First-principles data

- orthorhombic Mn$_{2}$Ga$_{2}$O$_{5}$ (#46): PBE+U largest spin moment on one atom 4.600 μB
- FeNiHg4 (P6222): GGA-PBE lattice constant a 5.386 Å, lattice constant c 13.95 Å
- cubic SnBi (#221): WC (remark: doubtful: it includes the strain energy of another functional's geometry) energy relative to the Cmce structure 45.31 meV/atom
- SrTi2SnO6 (P4/mmm): GGA-PBEsol calculated band gap 0.91 eV
- L12 ScAl$_{3}$, at the lattice parameters of ScGa$_{3}$: r²SCAN (remark: doubtful) mean Fermi velocity 8.217 10⁵ m/s
- vacancy-ordered double perovskite Cs$_{2}$TeCl$_{6}$: LDA electron effective mass 0.48 m_e
- cubic CsCdCl3 (Pm-3m), +3% biaxial strain in the (001) plane, other dimensions held: PBE0@PBE calculated smallest direct gap 4.233 eV [measured: unstrained CsCdCl3 (P63/mmc): optical gap = 4.75 eV (optical absorption)]
- AuInO3 (C2/c), -3% biaxial strain in the (010) plane, other dimensions held: GGA-PBE (remark: doubtful) electron effective mass 0.98 m_e
- tetragonal Sr$_{3}$Ru$_{2}$O$_{7}$ (#139): LDA magnetic moment 0.22 μB/atom
- triclinic Mo$_{6}$PbSe$_{4}$S$_{4}$ (#2), +1% biaxial strain parallel to (001): GGA-PBE lattice constant a 6.758 Å, lattice constant b 6.858 Å, lattice constant c 6.750 Å, density 6.515 g/cm³, mean distance to the nearest neighbour 2.491 Å, shortest distance from Pb to its first shell of neighbours 2.906 Å
- rhombohedral MnCoNi$_{6}$ (#166), pressurized to 16 GPa: GGA-PBEsol volume 10.0 Å³/atom
- monoclinic Hf$_{2}$GeTiO$_{8}$ (#6): GGA-PBEsol formation energy -2.90 eV/atom